TlCu(CN)2 (Immm) | r²SCAN | calculated lowest direct bandgap 0.80 eV
monoclinic thallium silver telluride (TlAgTe) (P2_1/m, No. 11) | r2SCAN+rVV10 | calculated lowest direct bandgap 0.80 eV
triclinic RuSi4P4 (P1, No. 1) | HSE06 | calculated lowest direct bandgap 2.42 eV
hexagonal intermetallic CsKPt (P6_3/mmc, No. 194) | r2SCAN+rVV10 | calculated lowest direct bandgap 2.02 eV
monoclinic CuTe2Br (P2_1/c, No. 14) | HSE06 | calculated lowest direct bandgap 1.58 eV [lab value: optical gap = 1.2 eV (single crystal, 298 K, spectral reflectance)]
monoclinic IrTeCl (C2/m, No. 12) | HSE06 | calculated lowest direct bandgap 1.79 eV
Ac3O4(N3) (R-3m) | r2SCANh | calculated lowest direct bandgap 4.35 eV | density ρ 6.86 g/cc
monoclinic Sn2P2Se6 (Pc, No. 7) | HSE06 | calculated lowest direct bandgap 2.15 eV [lab value: band gap = 2.0 eV (77 K)]